DFT results

With HSE, we obtain for VMoS2Br2 in Imm2 a calculated band gap of 1.16 eV.
Calculations on Zr3Si2B4 in Cmmm with GGA-PBE yield a formation energy of -0.63 eV per atom.
Calculations on CrS in Cmcm with r²SCAN yield a net magnetic moment of 0.00 μB per atom.
Calculations on RhPtAg2Zn4 in P4/mmm with r²SCAN+rVV10 yield a shear modulus of 54.2 GPa and a Young's modulus of 144 GPa.
With r²SCAN, we obtain for NaRh3B2 in P6/mmm a net magnetic moment of 0.00 μB per atom.
Calculations on Rb2Si4O9 in R-3m with r²SCAN yield a calculated band gap of 4.82 eV.
Calculations on Li6MnFe8O16 in P1 with r²SCAN yield a density of 3.70 g/cm³, an energy above competing phases of 31 meV/atom and a cohesive energy of 4.95 eV/atom.
Calculations on TbPtGe in Imm2 with GGA-PBE yield a volume of 19.8 Å³ per atom. When TbPtGe (Pnma) is measured, the volume is 18.98 Å³/atom (diffraction).
Calculations on ReTcB4 in Pmmn (compare: mixture) with GGA-PBE yield a band gap in PBE of 0.00 eV.
With r²SCAN+rVV10, we obtain for Tl2Pb2Sb2Te3 in P-3m1 (spin polarization neglected) a volume of 33.4 Å³ per atom.
Calculations on CdCrF4 in P21/c (share: 40) with PBE0 with 40% exact exchange yield a band gap by PBE0 with 40% exact exchange of 4.61 eV.
Calculations on Li2GdMg6Ru in P4/mmm with a learned potential, which relaxed it where DFT didn't yield a volume, as a learned potential alone relaxes it of 20.86 Å³ per atom, a formation energy, as a learned potential alone relaxes it of -0.058 eV per atom and an energy above rivals, as a learned potential alone relaxes it of 32 meV per atom.